| crystal | symmetry | experimental value | functional | result |
|---|---|---|---|---|
| Pt3 Ti1 | I4/mmm, No. 139 | - | r2SCAN | magnetization M 0.00 μB per atom |
| Ba1 Cu1 Lu1 Se3 | Cmcm, No. 63 | - | PBE | volume per atom 25.5 Å^3/atom |
| Lu2 Ru1 Zn1 | P4/mmm, No. 123 | - | r2SCAN with the coupling to phonons | Sommerfeld constant γ from r2SCAN 7.42 mJ/(mol K²) |
| Be2 Pt1 Se3 | P-3m1, No. 164 | - | HSE06 | computed band gap Eg 0.00 eV |
| H4 Mg1 Na2 | I4/mmm, No. 139 | - | r2SCAN+rVV10 | formation enthalpy -0.30 eV per atom |
| O4 Sb1 Ta1 | C2/c, No. 15 | O4 Sb1 Ta1 (Pna21): band gap = 3.7 eV (powder, diffuse reflectance) | HSE06 | computed Eg^dir 3.55 eV |
| Al7 Cu5 Y1 | Imm2, No. 44 | - | r2SCAN | volume per atom 14.6 Å^3/atom |
| α-zinc diphosphide | - | smallest direct gap = 2.46 eV (optical spectra) | HSE06 | computed Eg^dir 2.27 eV |